| crystal | space group | system | functional | result | lab value |
|---|---|---|---|---|---|
| InGaO3 | #155 | - | RPBE | mean atomic volume 12.1 Å³ per atom | InGaO3 (P63/mmc): volume 11.42 Å³/atom (diffraction) |
| 4H-Ge | - | (10-10)-plane biaxial strain: +3%, cell clamped out of plane | GFN1-xTB (tight binding) | strain energy 20.15 meV per atom; avg. in-plane stress (+ = tension) 4.057 GPa | - |